[r2SCAN+U] cubic perovskite LaCrO3: mean atomic volume = 11.6 Å³ per atom [experimental value: volume = 11.86 Å³/atom (diffraction)]
[r2SCAN+U] cubic SrMnO3 (space group #221): mean atomic volume = 11.0 Å³ per atom [experimental value: SrMnO3 (P63/mmc): volume = 11.64 Å³/atom (diffraction)]